Calculated properties

When cupric molybdate (CuMoO4) [C2/c] is calculated with r2SCAN+U (remark: the magnetic order is undecided), the largest local moment is 0.74 Bohr magnetons, the μ_0M_s is 0.12 T and the energy advantage of parallel spin alignment over the best alternative arrangement is 0.3 meV per magnetic atom.

When NiMnCr2O6 [R3] is calculated with r2SCAN+U, the largest local moment is 2.95 Bohr magnetons, the μ_0M_s is 0.85 T and the energy advantage of parallel spin alignment over the best alternative arrangement is -32 meV per magnetic atom.

When La2Cu2O5 [P-1] is calculated with r2SCAN+U, the largest local moment is 0.63 Bohr magnetons, the μ_0M_s is 0.00 T and the energy advantage of parallel spin alignment over the best alternative arrangement is -91 meV per magnetic atom.

We ran DFT-r2SCAN on NaRuO3 [Cmcm] and found that its largest local moment is 1.44 Bohr magnetons, its μ_0M_s is 0.00 T and its energy advantage of parallel spin alignment over the best alternative arrangement is -56 meV per magnetic atom.

We ran r2SCAN+rVV10 on Ba2Nd7P6 [C2/m] (remark: 4f moments left out) and found that its largest local moment is 0.08 Bohr magnetons, its μ_0M_s is 0.00 T, its Fermi-level spin polarization magnitude is 0.00 % and its energy advantage of parallel spin alignment over the best alternative arrangement is -34 meV per magnetic atom.

We ran DFT-r2SCAN on MgCo2O4 [Imma] and found that its largest local moment is 2.68 Bohr magnetons, its μ_0M_s is 0.00 T and its energy advantage of parallel spin alignment over the best alternative arrangement is -39 meV per magnetic atom.

We ran r2SCAN+U on Sr2CuTeO6 [I4/m] and found that its largest local moment is 0.73 Bohr magnetons, its μ_0M_s is 0.00 T and its energy advantage of parallel spin alignment over the best alternative arrangement is -3 meV per magnetic atom. Experimentally, it has an ordered moment of 0.69 μB (tetragonal double perovskite, powder, for Cu, 1.5 K, neutron diffraction).

We ran DFT-r2SCAN on BaAgCrTeO6 [F-43m] and found that its largest local moment is 2.43 Bohr magnetons, its μ_0M_s is 0.00 T and its energy advantage of parallel spin alignment over the best alternative arrangement is -7 meV per magnetic atom.

When Nb6InSn [Pm-3] is calculated with DFT-r2SCAN (remark: the magnetic order is undecided), the largest local moment is 0.10 Bohr magnetons, the μ_0M_s is 0.09 T, the Fermi-level spin polarization magnitude is 6 % and the energy advantage of parallel spin alignment over the best alternative arrangement is 1 meV per magnetic atom.

When Rb2Mn3S4 [Ibam] is calculated with r2SCAN+rVV10, the largest local moment is 4.07 Bohr magnetons, the μ_0M_s is 0.00 T and the energy advantage of parallel spin alignment over the best alternative arrangement is -319 meV per magnetic atom.

We ran DFT-r2SCAN on LaY2Ga [P4/mmm] and found that its largest local moment is 0.35 Bohr magnetons, its μ_0M_s is 0.00 T, its Fermi-level spin polarization magnitude is 0.00 % and its energy advantage of parallel spin alignment over the best alternative arrangement is -37 meV per magnetic atom.

When trivanadium heptaoxide (V3O7) [R3m] is calculated with r2SCAN+U (remark: the magnetic order is undecided), the largest local moment is 0.63 Bohr magnetons, the μ_0M_s is 0.03 T and the energy advantage of parallel spin alignment over the best alternative arrangement is 0.0 meV per magnetic atom.

We ran DFT-r2SCAN on GdMgRuB6 [Pbam] (remark: the magnetic order is undecided) and found that its largest local moment is 6.95 Bohr magnetons, its μ_0M_s is 0.91 T and its energy advantage of parallel spin alignment over the best alternative arrangement is 0.0 meV per magnetic atom.

When KCoMn2O6 [C2/m] is calculated with r2SCAN+U (remark: the magnetic order is undecided), the largest local moment is 2.66 Bohr magnetons, the μ_0M_s is 0.52 T and the energy advantage of parallel spin alignment over the best alternative arrangement is 0.0 meV per magnetic atom.

We ran r2SCAN+U on Ag2Ni3Mn3FePt(AsO4)2(PO4)4 [C2] and found that its largest local moment is 4.26 Bohr magnetons, its μ_0M_s is 0.00 T and its energy advantage of parallel spin alignment over the best alternative arrangement is -8 meV per magnetic atom.

When Ti3AgN [Pm-3m] is calculated with DFT-r2SCAN, the largest local moment is 0.22 Bohr magnetons, the μ_0M_s is 0.00 T, the Fermi-level spin polarization magnitude is 0.00 % and the energy advantage of parallel spin alignment over the best alternative arrangement is -4 meV per magnetic atom.